Simulation summary

| Crystal | Space group | System | Theory | Remark | Result | observed |
|---|---|---|---|---|---|---|
| Ag₃SbO₄ | P-43n | +2% uniaxial deformation along [110] | r2SCAN meta-GGA | without LO-TO splitting | highest-frequency Γ mode without LO–TO splitting 683 1/cm | - |
| Nb₂Ta | C2/m | - | r2SCAN meta-GGA | - | shortest bond length from Ta to its first coordination sphere 2.868 Å; maximum first-shell bond length around tantalum 2.873 Å | - |
| In₄AlPAs₄ | Imm2 | +1% uniaxial deformation along [100] | r2SCAN meta-GGA | - | lowest optical phonon frequency at Γ (imaginary shown as negative) 47.45 1/cm | - |
| CsH2N | Cm | +1% biaxial strain in the (100) plane | r2SCAN meta-GGA | doubtful: two programs disagree under PBEsol | maximum first-shell bond length around cesium 3.562 Å | - |
| In₂Ga₄AlP₇ | Imm2 | - | DFT-LDA | - | heat of formation -0.38 eV/atom | - |
| Sn4PbSi3 | R3m | - | HISS | - | calculated electronic band gap 0.00 eV | - |
| CaAg3Ga | I4mm | - | r2SCAN+SOC | - | density of electronic states g(E) within roughly 0.2 eV on either side of the Fermi level 0.395 states/eV per atom | - |
| Co4Al5Si3 | P-43m | - | GAM | - | calculated electronic band gap 0.00 eV | - |
| RuSi2 | I4/mcm | - | HSE06 hybrid DFT | - | heat of formation -0.39 eV/atom | RuSi2 (phase not stated): formation enthalpy -0.231 eV/atom (298 K) |
| BaZrO₃ | I4/mcm | - | DFT (PBEsol) | - | static relative permittivity 55.7 | BaZrO3 (Pm-3m): static permittivity 40 (ceramic, at 7 GHz) |
| ScCa₂BiO₆ | R3 | - | r2SCAN meta-GGA | - | calculated minimum direct band gap 2.879 eV | - |
| hexagonal Mn₃Ge | - | -1.5% uniaxial deformation along [0001] | DFT (PBEsol) | without LO-TO splitting | highest-frequency Γ mode without LO–TO splitting 324 1/cm | - |
| NbZrAg | I4mm | - | DFT (PBEsol) | - | density of electronic states g(E) within roughly 0.2 eV on either side of the Fermi level 0.858 states/eV per atom; mean carrier speed at the Fermi energy 3.608 10⁵ m/s; second-order elastic constant C11 172.7 GPa; second-order elastic constant C12 87.98 GPa; second-order elastic constant C13 109.5 GPa; second-order elastic constant C33 205.1 GPa | - |
| Hf2ZnN | R-3m | +2.4% biaxial strain in the (0001) plane, other dimensions held | r2SCAN+D3(BJ)-ATM | - | density of electronic states g(E) within roughly 0.2 eV on either side of the Fermi level 0.341 states/eV per atom; energy relative to the unstrained structure 19.86 meV per atom; mean in-plane stress σ∥ (positive = tensile) 8.292 GPa | - |
| MgY3N | Pm-3m | -1.5% biaxial strain in the (001) plane | PET-OMAD-S (machine-learned potential) | - | cell volume per atom 21.8 Å³ per atom | - |
| SrP₄ | P2₁/c | - | HSE06 hybrid DFT | - | cell volume per atom 25.3 Å³ per atom | - |
| MnAl | Pm-3m | - | rSCAN | - | magnetic moment 1.70 μ_B/atom | - |
| Nb₆CN₅ | P-31m | - | vdW-DF-cx | doubtful: it includes the strain energy of another functional's geometry | heat of formation -1.42 eV/atom | - |
| YAlO₂S | P4mm | - | DFT (PBEsol) | - | electron band mass 0.44 m0 | - |
| FrScTe₂ | P6₃/mmc | - | r2SCAN+D3(BJ) | without LO-TO splitting | highest-frequency Γ mode without LO–TO splitting 246 1/cm | - |
| TiCoGe | P-62m | +2.4% biaxial strain in the (0001) plane | DFT (PBEsol) | - | lowest optical phonon frequency at Γ (imaginary shown as negative) -44.65 1/cm | - |
| GaAl₂BN₄ | I-42m | - | HSE06 hybrid DFT | - | calculated electronic band gap 4.37 eV | - |
| CrO₂ | Fm-3m | at the lattice parameters of WO₂ | WC | without LO-TO splitting | highest-frequency Γ mode without LO–TO splitting 487 1/cm | unstrained CrO2 (P42/mnm): highest zone-centre phonon 682 cm⁻¹ (polarized Raman spectroscopy) |
| BeHg₂Zn₂Te₅ | R3m | - | r2SCAN+SOC | - | calculated electronic band gap 0.23 eV | - |
| Ba4SnGeSeS7 | P1 | - | HSE06 hybrid DFT | - | electron band mass 0.51 m0 | - |
| Ti5Pt3 | Im-3m | - | r2SCAN meta-GGA | - | heat of formation -0.77 eV/atom | - |
| PtPdZn | I4mm | - | DFT-LDA | - | heat of formation -0.43 eV/atom | - |
| BC8 Si | - | at p = 4.5 GPa | DFT-LDA | - | cell volume per atom 17.0 Å³ per atom | Si (Ia-3) at ambient pressure: volume 18.26 Å³/atom (diffraction) |
| Ta₄Ge₃Sn | Pm | - | r2SCAN-L | - | heat of formation 0.22 eV/atom | - |
| ZrTiTe₄ | P2/m | -3% uniaxial deformation along [001] | HSE06+D3(BJ) | - | calculated electronic band gap 0.00 eV | - |
| Li₂MgCdAs₂ | P-4m2 | - | DFT (PBEsol) | - | electron band mass 0.08 m0 | - |
| MgGeO3 | R32 | on the lattice of MgSiO3 | evGW@r2SCAN | - | calculated minimum direct band gap 7.871 eV | unstrained MgGeO3 (Pbca): optical gap 5.68 eV (polycrystal, 295 K, diffuse reflectance) |